At the r2SCAN+rVV10 level, Rb2CuHgBr6 (P21/c) shows a calculated minimum vertical gap between the valence and conduction bands of 0.73 eV.
According to HSE06, SiS2OF6 (P1) has a calculated minimum vertical gap between the valence and conduction bands of 4.68 eV.
At the HSE06 level, monoclinic Co2O6SbTl (C2/m) shows a calculated minimum vertical gap between the valence and conduction bands of 3.69 eV.
According to HSE06, monoclinic Hf2NbO8Y (C2) has a calculated minimum vertical gap between the valence and conduction bands of 5.30 eV.
At the r2SCAN+U level, La2CoMnO6 (R-3) shows a calculated minimum vertical gap between the valence and conduction bands of 2.10 eV.
According to HSE06, HgCdTe2 (Pmc21) has a calculated minimum vertical gap between the valence and conduction bands of 0.76 eV.
According to HSE06, trigonal As2NiO6 (P-31m) has a calculated minimum vertical gap between the valence and conduction bands of 4.72 eV.
At the HSE06 level, tetragonal BLuN2 (I-42d) shows a calculated minimum vertical gap between the valence and conduction bands of 2.91 eV.
According to r2SCAN+rVV10, monoclinic B2CrFeO6 (P21/c) has a calculated minimum vertical gap between the valence and conduction bands of 1.37 eV.
At the HSE06 level, orthorhombic LiHS·H2O (Cmc21) shows a calculated minimum vertical gap between the valence and conduction bands of 5.19 eV.
According to r2SCANh, Sm3CuSiS7 (P63) (remark: 4f levels left out) has a calculated minimum vertical gap between the valence and conduction bands of 2.71 eV.
At the HSE06 level, rhombohedral Ba3O5Tl4 (R3m) shows a calculated minimum vertical gap between the valence and conduction bands of 1.83 eV.
According to PBE, orthorhombic I2LuSTl (Pnma) has a calculated minimum vertical gap between the valence and conduction bands of 2.58 eV.
At the HSE06 level, NaCd2InTe4 (I-42m) shows a calculated minimum vertical gap between the valence and conduction bands of 1.69 eV, a density of 4.91 g/cm3 and an energy relative to the most stable decomposition products of 13 meV per atom.
According to HSEsol, monoclinic thallium thiogallate has a calculated minimum vertical gap between the valence and conduction bands of 2.30 eV, a calculated E_g^SOC of 1.97 eV, a density of 5.73 g/cm3 and an energy relative to the most stable decomposition products of -38 meV per atom. When it is measured, the smallest direct gap is 2.62 eV (monoclinic, single crystal, low temperature, exciton peak plus estimated exciton binding energy, exciton absorption), the band gap is 2.55 eV (monoclinic layered, 10 K) and the density is 5.72 g/cm³ (single crystal, 293 K).
According to HSE06, tetragonal magnesium germanium diphosphide (I-42d) has a calculated minimum vertical gap between the valence and conduction bands of 2.11 eV, a density of 2.99 g/cm3 and an energy relative to the most stable decomposition products of 3 meV per atom. Experiment gives MgGeP2 (sphalerite, F-43m) a band gap of 2.0 eV and a density of 2.92 g/cm³ (298 K, X-ray).